{"formula": "L12 Fe3Ge", "case": "(001) biaxial strain, ε = -0.8%", "xc": "LDA+SOC", "magnetic moment [μB/atom]": 1.55, "experimental value": "unstrained Fe3Ge (Pm-3m): net moment = 1.65 μB/atom (by magnetisation measurements)"}
{"formula": "GaCu3Ti2", "sg": "P4/mmm, tetragonal", "xc": "HSE06 hybrid DFT", "magnetic moment [μB/atom]": 0.30}
{"formula": "B2 CoSi", "xc": "DFT-LDA", "magnetic moment [μB/atom]": 0.26}
{"formula": "Fe3GeAl2", "sg": "P4/mmm, tetragonal", "xc": "PBEsol+SOC", "magnetic moment [μB/atom]": 0.16}